Calculated properties

formula; space group; method; remark; calculated band gap [eV]; lab value
Ba3Hf2O7; I4/mmm, No. 139; PBE0; -; 5.9; -
MgAs2O6; P-31m; HSE; -; 5.5; -
La5AlSi2O13; P21/m, No. 11; HSE; -; 6.1; -
MnV2TeO7; P-1, No. 2; r²SCAN; -; 0.9; -
TiVN2; R-3m; r²SCAN; -; 0.0; -
HgAl2Te4; I-4; HSE; -; 2.0; -
PrCoGe; P4/nmm, No. 129; r²SCAN; 4f levels left out; 0.0; -
Gd2ZrO5; C2/c, No. 15; HSE; -; 4.7; -
BiAl(BO3)2; R-3; HSEsol; -; 5.6; -
Rb2In2As2O; C2/m; r2SCAN+rVV10; -; 1.3; -
cubic sodium selenoantimonate; -; HSEsol; -; 2.0; -
Na3Mg2SbS6; C2/m, No. 12; HSE; -; 2.1; -
P4S3 (phosphorus sesquisulfide); Pnma, No. 62; HSE; -; 3.1; -
HfSnO4; P2/c, No. 13; r2SCAN+U; -; 4.1; -
Ti3GeO8; C222, No. 21; G0W0 with spin-orbit coupling; -; 4.2; -
K3Zn2F7; I4/mmm; HSE; -; 6.6; -
Si2(CN2)N2; Aea2, No. 41; HSE; -; 5.8; -
BeHgSn2As4; I-42m, No. 121; r2SCAN+rVV10; -; 0.1; -
SbNS2F6; C2/m, No. 12; HSE; -; 3.4; -
ScVO4 (scandium vanadate); Cmcm, No. 63; HSE; -; 4.6; ScVO4 (I41/amd): optical gap = 3.49 eV (77 K, lowest band of the luminescence excitation spectrum)
Si2BP; I-42d; GW (G₀W₀@r2SCAN); -; 1.1; -
KCu3Te3; P21/m; HSE; -; 0.0; -
TiSi (titanium monosilicide); Fm-3m, No. 225; r²SCAN; -; 0.0; TiSi (Pnma): band gap = 0 eV (metallic, no gap)
chalcopyrite copper gallium telluride; I-42d, No. 122; an optimally tuned hybrid with spin-orbit coupling; -; 1.2; band gap = 1.2 eV
InBrF2; C2/m, No. 12; HSE06+D3; -; 4.2; -
YAlSe3; Pm; TASK; -; 2.8; -
Nd2Zn2Ga3; Cmcm; r²SCAN; 4f levels left out; 0.0; -
MoRu3; P-6m2, No. 187; r²SCAN; -; 0.0; -
Ca2Ti3O8; C2/m; HSE; -; 4.4; -
ThB4O8; C2/c, No. 15; HSE; -; 7.0; -
Na3HgF7; P1, No. 1; HSE; -; 1.4; -
zinc-blende BePo; F-43m; HSE; -; 2.2; -